Computed values

Compound & Space group & System & lab value & Method & Remark & Result \\
\hline
LuFCl₂ & C2/c & at 8 GPa & - & BLYP+D3 & - & calculated minimum vertical band gap 4.704 eV \\
Mg₂GeO₄ (magnesium orthogermanate) & Fd-3m & +1.2% uniaxial strain along [001] & Mg2GeO4 (spinel, Fd-3m): optical gap = 5.1 eV (film, spectroscopic ellipsometry) & DD-r2SCANH & - & calculated minimum vertical band gap 6.774 eV \\
AcZn₂PN₄ & I-42m & - & - & HSE06 & - & calculated minimum vertical band gap 3.098 eV \\
RuGa₂ & Fddd & - & - & r2SCAN & - & calculated minimum vertical band gap 1.139 eV \\
LiBa4B3N6 & Im-3m & - & - & HSE06 & - & calculated minimum vertical band gap 3.729 eV \\
VF₅ (vanadium(V) fluoride) & Cc & at 1.5 GPa & - & HSE06+D3(BJ) & - & calculated minimum vertical band gap 5.453 eV \\
ZnCdAt4 & P2221 & +5.4% shear strain between [010] and [001] & - & HSE06 & - & calculated minimum vertical band gap 2.599 eV; total energy per atom referenced to zero strain 2.798 meV atom⁻¹; shear stress τ 0.365 GPa \\
Al₈P₄As₃Sb & P3m1 & - & - & HSE06 & - & calculated minimum vertical band gap 1.222 eV; m_h* (harmonic average over directions) 0.286 m₀ \\
α-sodium azide & - & - & - & PBEsol & - & calculated minimum vertical band gap 4.344 eV \\
CdHfN₂ & I-42d & - & - & DD-RSH-CAM & - & calculated minimum vertical band gap 3.638 eV \\
Pb6ZnS2Se5 & R3m & - & - & r2SCAN & - & calculated minimum vertical band gap 1.470 eV \\
Cd2ZnS2Se & Imm2 & - & - & MN12-SX & - & calculated minimum vertical band gap 2.008 eV \\
2H delafossite copper aluminum dioxide & - & -4.5% uniaxial strain along [1-100], other dimensions held & - & LDA & - & calculated minimum vertical band gap 2.398 eV \\
LiMgSeCl & R3m & - & - & HSE06 & - & calculated minimum vertical band gap 4.136 eV \\
α-stannous sulfide & - & - & smallest direct gap = 1.28 eV (orthorhombic puckered-layer (Pmcn), 300 K, polarized reflection/transmission) & LAK & - & calculated minimum vertical band gap 1.689 eV \\
alpha-Ga2O3 & R-3c & - & smallest direct gap = 5.3 eV (α (corundum)) & r2SCAN & - & calculated minimum vertical band gap 3.717 eV \\
Zn4Al3GaAs4O4 & P1 & - & - & HSE06 & - & calculated minimum vertical band gap 1.497 eV; m_h* (harmonic average over directions) 0.696 m₀ \\
CsLuO2 & P63/mmc & on the lattice of RbLuO2 & - & B3LYP & - & calculated minimum vertical band gap 4.943 eV \\
Ge₂Si & P-3m1 & - & - & r2SCANh & - & calculated minimum vertical band gap 1.236 eV \\
CrVO4-type indium orthophosphate & Cmcm & - & - & PBEsol+D3 & doubtful: it relaxed to a cell whose proportions differ from the given one's by over 8% & calculated minimum vertical band gap 2.688 eV \\
Mg2Zn3Te5 & Imm2 & - & - & RS-DDH & - & calculated minimum vertical band gap 2.608 eV \\
MgAl₂Se₄ & P-42m & - & - & LDA & - & calculated minimum vertical band gap 2.191 eV \\
Cu₂B₂S₃Se & C2 & +1% biaxial strain in the (001) plane & - & PBEsol+D3(BJ) & - & calculated minimum vertical band gap 1.692 eV \\
tetragonal scheelite bismuth vanadium tetraoxide & I4₁/a & -1% biaxial strain in the (001) plane & - & GW (G₀W₀@PBEsol) & - & calculated minimum vertical band gap 3.595 eV \\